{"formula": "MoYGe", "sg": "P4/nmm, #129", "xc": "PET-OMat-S (machine-learned potential)", "volume [A^3/atom]": 20.0}
{"formula": "CuPdZr2", "sg": "P4/mmm, #123", "xc": "MGGAC", "computed bandgap energy [eV]": 0.00}
{"formula": "W2TaN3", "sg": "R32, #155", "xc": "DFT (PBEsol)", "volume [A^3/atom]": 10.2}
{"formula": "Mo5Ta", "sg": "P4/mmm, #123", "xc": "BLYP", "density of states within about 0.2 eV of the Fermi energy [states/eV per atom]": 0.611}
{"formula": "AuYNa2I5Br", "sg": "P1, #1", "xc": "DFT (PBEsol)", "S-wave velocity of the polycrystalline material [km/s]": 0.921, "ΘD (elastic) [K]": 93.14}
{"formula": "GaIn2N2As", "sg": "P3m1, #156", "xc": "DFT (PBEsol)", "volume [A^3/atom]": 17.6}
{"formula": "Sn2CdPb3Te6", "sg": "Amm2, #38", "xc": "MACE-MPA-0 (machine-learned potential)", "volume [A^3/atom]": 33.6}
{"formula": "TiWInC", "sg": "P63mc", "xc": "PET-OMat-S (machine-learned potential)", "bulk modulus [GPa]": 154}
{"formula": "AlGaBP3", "sg": "Imm2, #44", "xc": "DFT (r2SCAN)", "ρ_calc [g/cm^3]": 3.206, "mean nearest-neighbour (NN) spacing [Å]": 2.204, "a [Å]": 3.602, "cell length b [Å]": 3.620, "lattice parameter c [Å]": 15.92, "⟨d⟩ from the P site to its 4 NNs [Å]": 2.245}
{"formula": "Ge2S3", "sg": "R-3m, #166", "xc": "rev-vdW-DF2", "remark": "without LO-TO splitting", "highest phonon wavenumber at q = 0 (without LO–TO splitting) [1/cm]": 333}
{"formula": "AuSbSe2", "sg": "R-3m, #166", "xc": "vdW-DF-C09", "computed bandgap energy [eV]": 0.41}
{"formula": "InTi2N", "sg": "R3m, #160", "xc": "LAK", "density of states within about 0.2 eV of the Fermi energy [states/eV per atom]": 0.526, "Fermi-surface average of vF [10⁵ m/s]": 3.144}
{"formula": "HgPtTi", "sg": "P4/nmm, #129", "case": "+2.4% shear strain between [100] and [001]", "xc": "DFT (PBEsol)", "lowest optical phonon frequency at Γ (imaginary shown as negative) [1/cm]": 47.64}
{"formula": "Ba3Cd2Sb4", "sg": "C2/m", "measured": "a = 17.835, b = 4.867, c = 7.684 Å (120 K, X-ray diffraction, on the paper's own axes)", "xc": "DFT (r2SCAN)", "ρ_calc [g/cm^3]": 5.840, "mean nearest-neighbour (NN) spacing [Å]": 3.113, "a [Å]": 18.09, "cell length b [Å]": 4.902, "lattice parameter c [Å]": 7.789, "conventional-cell β [°]": 112.2}
{"formula": "InNi9Sb2", "sg": "P-3m1, #164", "xc": "hybrid DFT (HSE06)", "density of states within about 0.4 eV of the Fermi energy [states/eV per atom]": 0.332, "mixing enthalpy with respect to Pm-3m Ni3In and Pm-3m Ni3Sb [meV per atom]": -0.659}
{"formula": "InNaTe2", "sg": "C2, #5", "xc": "DFT (PBEsol)", "remark": "doubtful", "ε(0)": 14.6}
{"formula": "MgCN2", "sg": "P63/mmc, #194", "case": "+0.75% shear strain between [1-100] and [11-20]", "xc": "HSE06+BSE", "binding energy Eb of the lowest-energy direct exciton [eV]": 1.204, "RI at 589 nm (incl. excitons)": 1.897}
{"formula": "ZrTi2Pt3Si3", "sg": "P3m1", "case": "-2% biaxial strain in the (0001) plane", "xc": "PET-OMat-S (machine-learned potential)", "volume [A^3/atom]": 17.4}
{"formula": "Cl", "sg": "Cmce", "xc": "HSE06+D3", "maximum first-shell bond length around chlorine [Å]": 1.971}
{"formula": "Zn3Hg2MgS6", "sg": "P3m1, #156", "case": "at 1 GPa", "xc": "hybrid DFT (HSE06)", "volume [A^3/atom]": 22.0}
{"formula": "Ag4Br2I3Cl3", "sg": "Cm", "xc": "r²SCAN+D3(BJ)", "avg. distance from Cl to its 2 NNs [Å]": 2.516, "avg. distance from I to its 2 NNs [Å]": 2.748}
{"formula": "MoTa2Ti", "sg": "Fm-3m, #225", "xc": "DFT (PBEsol)", "lowest optical phonon frequency at Γ (imaginary shown as negative) [1/cm]": 116.4, "dimensionless electron–phonon coupling λel-ph": 1.007, "average distance an electron travels between collisions at 300 K [nm]": 2.433}
{"formula": "RuTa2", "sg": "I4/mcm, #140", "xc": "SCAN", "remark": "doubtful: it includes the strain energy of another functional's geometry", "formation enthalpy [eV per atom]": -0.16}
{"formula": "4H-Ag", "sg": "P63/mmc", "xc": "DFT-LDA", "lowest optical phonon frequency at Γ (imaginary shown as negative) [1/cm]": 55.40}